{"formula": "(110)-oriented TaNb3 surface", "sg": "Fm-3m, no. 225", "case": "9.4 Å film", "xc": "PBEsol", "electronic density of states near the Fermi level (within about 0.2 eV) [states/eV per atom]": 1.370}
{"formula": "wurtzite ZnS", "sg": "P63mc", "case": "(11-20) surface, 3.8 Å film", "xc": "PBE", "average nearest-neighbour interatomic distance [Å]": 2.268, "distance between the top and bottom atomic planes of the slab [Å]": 2.168, "separation of the closest pair of atoms [Å]": 2.268}
{"formula": "GaAl2P2Sb", "sg": "P3m1, no. 156", "case": "neutral antisite Sb on the Ga sublattice, 24-atom cell, from the pure elements", "xc": "r2SCAN", "remark": "doubtful: it includes the strain energy of another functional's geometry", "defect formation enthalpy ΔHf [eV]": 2.66}
{"formula": "tetragonal InTe", "sg": "I4/mcm, no. 140", "case": "Pb substitutional on In (4-fold site), 1 in 16", "xc": "PBE", "a-axis lattice constant [Å]": 8.554, "lattice parameter c [Å]": 7.316, "mean distance between the dopant and its 4 nearest neighbours [Å]": 3.077, "per-atom volume change ΔV/V0 [%]": -0.163}
{"formula": "TlVO3", "sg": "R-3", "observed": "TlVO3 (Pbcm): density = 6.09 g/cm³ (290 K)", "xc": "PBEsol", "mass density [g/cm3]": 4.180, "average nearest-neighbour interatomic distance [Å]": 1.783, "a-axis lattice constant [Å]": 5.896, "lattice parameter c [Å]": 24.02, "mean interatomic distance between thallium and its 3 nearest neighbouring atoms [Å]": 2.163}
{"formula": "GaAlO3", "sg": "R-3, no. 148", "xc": "LDA", "remark": "doubtful: it includes the strain energy of another functional's geometry", "formation enthalpy [eV per atom]": -2.85}
{"formula": "(11-20)-oriented hcp Ag surface", "sg": "P6_3/mmc, no. 194", "case": "4.3 Å film", "observed": "Ag (Fm-3m): mean surface energy = 1.14 J/m²", "xc": "SCC-DFTB (tight binding)", "surface energy [J/m^2]": 1.24}
{"formula": "RhCoAl2", "sg": "P4/mmm, no. 123", "xc": "PBE", "electronic density of states near the Fermi level (within about 0.4 eV) [states/eV per atom]": 0.354, "spin polarisation near the Fermi level [%]": 18.81, "maximum site-projected spin moment [Bohr magnetons]": 0.330}
{"formula": "Ge3N4", "sg": "I-43d, no. 220", "case": "neutral Cu in an interstitial position, 28-atom cell", "xc": "PBE", "maximum change in position of a host atom [Å]": 0.367}
{"formula": "(11-20)-oriented high-pressure rhombohedral KO3Cl surface", "case": "8.6 Å film", "xc": "r2SCAN", "average nearest-neighbour interatomic distance [Å]": 1.751, "distance between the top and bottom atomic planes of the slab [Å]": 7.492, "separation of the closest pair of atoms [Å]": 1.489}
{"formula": "TiGaCl6", "sg": "R3", "xc": "LDA", "magnetic moment [μ_B/atom]": 0.12}
{"formula": "Ta4NbC5", "sg": "C2/m, no. 12", "xc": "LAK", "electronic density of states near the Fermi level (within about 0.4 eV) [states/eV per atom]": 0.310}
{"formula": "MnP-type PtGe", "sg": "Pnma, no. 62", "observed": "formation enthalpy = -91 kJ/mol (by direct synthesis calorimetry)", "xc": "PBEsol", "formation enthalpy [eV per atom]": -0.51}
{"formula": "SnSiGe2", "sg": "P6_3mc, no. 186", "case": "Nb substitutional on Sn, under +0.8% of biaxial strain in the (0001) plane (on the ordered crystal's own axes), 12.5% Nb", "xc": "PBEsol", "a-axis lattice constant [Å]": 4.156, "lattice parameter c [Å]": 13.51, "mean distance between the dopant and its 4 nearest neighbours [Å]": 2.516, "per-atom volume change ΔV/V0 [%]": 0.113}
{"formula": "(100)-oriented PtCuAl4 surface", "sg": "I422, no. 97", "case": "9.1 Å film", "xc": "PET-OMAD-S (machine-learned potential)", "surface energy [J/m^2]": 1.47}
{"formula": "(111)-oriented Cu surface", "case": "10.3 Å film", "xc": "PBEsol", "average nearest-neighbour interatomic distance [Å]": 2.513, "distance between the top and bottom atomic planes of the slab [Å]": 8.199, "separation of the closest pair of atoms [Å]": 2.512}
{"formula": "WSTe", "sg": "P-6m2, no. 187", "case": "neutral vacant Te site, 24-atom cell, from the pure elements", "xc": "LDA", "remark": "doubtful: it includes the strain energy of another functional's geometry", "defect formation enthalpy ΔHf [eV]": 1.97}
{"formula": "cubic WO3", "case": "neutral vacant O site, 32-atom cell", "xc": "LDA", "remark": "doubtful", "net spin magnetization integrated over the cell [Bohr magnetons]": 0.421, "maximum site-projected spin moment [Bohr magnetons]": 0.088}
{"formula": "(001)-oriented K3SbS4 surface", "sg": "I-43m, no. 217", "case": "19.2 Å film", "xc": "PBEsol", "CBM depth below vacuum [eV]": 3.71}
{"formula": "(11-20)-oriented Ti2PBr surface", "sg": "P-6m2, no. 187", "case": "10.1 Å film", "xc": "PBE", "average nearest-neighbour interatomic distance [Å]": 2.494, "distance between the top and bottom atomic planes of the slab [Å]": 9.316, "separation of the closest pair of atoms [Å]": 2.392}
{"formula": "MoReS4", "sg": "Pm, no. 6", "case": "2D sheet, 1 layer", "xc": "r²SCAN+D3(BJ)-ATM", "E_vac − EF [eV]": 4.59}
{"formula": "Cs2BrI", "sg": "P4/mmm, no. 123", "xc": "PET-OMat-S (machine-learned potential)", "mean atomic volume [Å³/atom]": 46.7}
{"formula": "(100)-oriented Sc2In2AlN5 surface", "sg": "C2/m, no. 12", "case": "18.3 Å film", "xc": "r2SCAN", "surface energy [J/m^2]": 2.78}
{"formula": "MoReS2Te2", "sg": "Cm, no. 8", "case": "2D sheet, 2 layers", "xc": "PBE+D3(BJ)", "remark": "doubtful", "E_vac − EF [eV]": 3.72}
{"formula": "ScInN2", "sg": "I41/amd", "case": "(001) surface, 4.5 Å film", "xc": "optB86b-vdW", "remark": "doubtful: it includes the strain energy of another functional's geometry", "surface energy [J/m^2]": 1.20}
{"formula": "Ta6NbC7", "sg": "R-3m, no. 166", "xc": "PBEsol", "electronic density of states near the Fermi level (within about 0.4 eV) [states/eV per atom]": 0.314}
{"formula": "Zn2PI", "sg": "R3m, no. 160", "case": "2D sheet, 2 layers", "xc": "PBE+D3", "remark": "doubtful", "valence band maximum below the vacuum level [eV]": 4.44}
{"formula": "rhombohedral graphite (C)", "sg": "R-3m", "observed": "volume = 8.74 Å³/atom (diffraction)", "xc": "vdW-DF-C09", "mean atomic volume [Å³/atom]": 8.5}
{"formula": "TiTaSi2", "sg": "P-6m2, no. 187", "xc": "PBEsol", "mean atomic volume [Å³/atom]": 15.1}
{"formula": "(11-20)-oriented SiC surface", "sg": "R-3m, no. 166", "case": "4.6 Å film", "observed": "SiC (phase not stated): mean surface energy = 2.8 J/m² (ceramic)", "xc": "MEAM (force field)", "surface energy [J/m^2]": 3.40}
{"formula": "Pt6SiGe3", "sg": "C2/m, no. 12", "xc": "MACE-MPA-0 (machine-learned potential)", "formation enthalpy [eV per atom]": -0.49}
{"formula": "LaY5Al2O12", "sg": "Cm, no. 8", "xc": "SevenNet-0 (machine-learned potential)", "mean atomic volume [Å³/atom]": 13.8}